When MgSnO2 (P42mc) is calculated with r²SCAN, the average volume per atom is 18 Å^3/atom.
We ran PBEsol on GeSiO4 (No. 14) (-0.75% strain applied along the [001] axis) and found that its electron effective mass m* is 0.36 m_e.
We ran PBEsol on Co2PtPdSi4 (No. 6) and found that its N(E) within ~0.2 eV of E_F is 0.266 states/eV per atom.
We ran PBE on YSc2In2N5 (No. 160) (biaxial ε_∥ = +1.5%, (0001) plane) and found that its electron effective mass m* is 0.59 m_e.
We ran PBE on Fe6CoPt5 (No. 123) (keeping the Fe6CoNi5 lattice) and found that its N(E) within ~0.4 eV of E_F is 0.951 states/eV per atom, its spin polarisation in the vicinity of the Fermi level is 12.56 % and its maximum spin magnetic moment on a single atom is 2.451 μB.
We ran PBE on TiSiO4 (No. 65) (biaxial ε_∥ = -1%, (001) plane) (remark: without LO-TO splitting) and found that its highest phonon wavenumber at q = 0 (without LO–TO splitting) is 846 1/cm.
We ran PBEsol on Cr2AlNbSe6 (No. 146) and found that its formation energy from the elements is -0.6 eV/atom.
We ran PBEsol on beta-CrPO4 (biaxial ε_∥ = -1.5%, (001) plane) (remark: not the ground state) and found that its average volume per atom is 10 Å^3/atom. Measurements on unstrained CrPO4 (Imma) find a volume of 11.74 Å³/atom (diffraction).
When dhcp Al (No. 194) is calculated with PET-MAD-S 1.6 (machine-learned potential), the lowest optical-branch frequency at the BZ center (negative for an imaginary mode) is 94.10 1/cm.
When RuAl2 (I4/mmm) is calculated with PBEsol, the lowest optical-branch frequency at the BZ center (negative for an imaginary mode) is 258.3 1/cm.
We ran SevenNet-l3i5 (machine-learned potential) on Li2TaNbO6 (No. 148) (+1.6% biaxial strain parallel to (0001), zero out-of-plane strain) and found that its total energy per atom referenced to zero strain is 5.132 meV per atom and its mean biaxial stress (tension positive) is 4.473 GPa.
When HfTi6C2N5 (R3m) (-3.6% biaxial strain in the (0001) plane) is calculated with MACE-MPA-0 (machine-learned potential), the total energy per atom referenced to zero strain is 43.68 meV per atom and the mean biaxial stress (tension positive) is -20.08 GPa.
We ran PBEsol on InAuSb2 (No. 156) and found that its average volume per atom is 31 Å^3/atom.
When CoIrGeSi (No. 31) is calculated with LDA, the N(E) within ~0.2 eV of E_F is 0.654 states/eV per atom.
We ran PBE on La2AgCuAs4 (No. 115) and found that its N(E) within ~0.2 eV of E_F is 0.231 states/eV per atom.
We ran r²SCAN on GeScBiTe4 (No. 119) and found that its average volume per atom is 32 Å^3/atom.
We ran vdW-DF on TiSnS2Se2 (No. 12) and found that its average volume per atom is 26 Å^3/atom.
When LaYO3 (No. 156) (+1.5% strain applied along the [0001] axis) is calculated with HSE06, the theoretical E_g (direct) is 5.987 eV.
When HfZr3N4 (Cmmm) (+1.12% shear strain between [100] and [001]) is calculated with r²SCAN, the N(E) within ~0.2 eV of E_F is 0.325 states/eV per atom, the total energy per atom referenced to zero strain is 1.058 meV per atom and the shear stress τ is 2.541 GPa.
When InAuS3 (C2/c) (-1.2% biaxial strain in the (100) plane) is calculated with PBEsol, the electron effective mass m* is 0.58 m_e.
When BaCdF2Cl2 (R-3m) is calculated with PBEsol (remark: doubtful), the orientationally averaged effective hole mass (harmonic average) is 6.412 m_e.
When InGa2B3N6 (No. 156) is calculated with LDA, the orientationally averaged effective hole mass (harmonic average) is 1.012 m_e.
We ran PBEsol+D3(BJ) on Li2CO3 (C2/c) (remark: doubtful: it relaxed to a cell whose proportions differ from the given one's by over 8%) and found that its average volume per atom is 8 Å^3/atom. As measured, it has a volume of 9.74 Å³/atom (diffraction).
We ran PBEsol on CsAuC2N2 (No. 148) (remark: doubtful) and found that its orientationally averaged effective hole mass (harmonic average) is 1.803 m_e.